Computed values

SnHfO4 (Cmmm) was studied in PBE0@PBE, where its calculated energy gap equals 4.89 eV.
Within GGA-PBEsol, HfZrC₂ (R3̄m) is found to have a heat of formation of -0.97 eV/atom.
Within GGA-PBEsol, zinc blende AlP (F4̄3m) (under uniaxial strain of +2% in the [001] direction, other dimensions fixed) is found to have an electron band mass of 0.32 mₑ.
vacancy-ordered double perovskite Cs₂SnCl₆ was studied in GGA-PBEsol, where its calculated energy gap equals 2.61 eV. Measurements on Cs2SnCl6 (Fm-3m) find an optical gap of 3.97 eV (cubic vacancy-ordered double perovskite, powder, UV-visible reflectance/absorption).
Within PBEsol on HSE06 bands with spin–orbit coupling, cubic GaAs (under 1.5 GPa) is found to have an electron mobility averaged over all directions at room temperature of 8285 cm² V⁻¹ s⁻¹ and a directionally averaged hole mobility at room temperature of 430.6 cm² V⁻¹ s⁻¹. When GaAs (F-43m) at ambient pressure is measured, the hole mobility is 400 cm²/(V s) (bulk). When GaAs (cubic, F-43m) at ambient pressure is measured, the electron mobility is 8800 cm²/(V s).
cubic perovskite KTaO₃ (under biaxial strain of -1.2% in the (001) plane) was studied in PET-OMAD-S (machine-learned potential), where its energy relative to the unstrained structure equals 5.653 meV/atom and its half-trace of the in-plane stress tensor (compression negative) equals -6.149 GPa.
Within r²SCAN, SnSi₂ (I4̄m2) is found to have a calculated minimum vertical band gap of 0.452 eV.
Within GGA-PBEsol, TiRu₃Al₂ (P3̄m1) is found to have an elastic modulus C33 of 389.8 GPa, an elastic modulus C44 of 105.8 GPa, an orientationally averaged unscreened plasma frequency of 4.529 eV, an ab-plane unscreened plasma frequency of 4.681 eV, a c-axis Drude plasma frequency of 4.208 eV and a direction-averaged resistivity scaling figure of merit (ρ0λ) of 10.61 10⁻¹⁶ Ω m².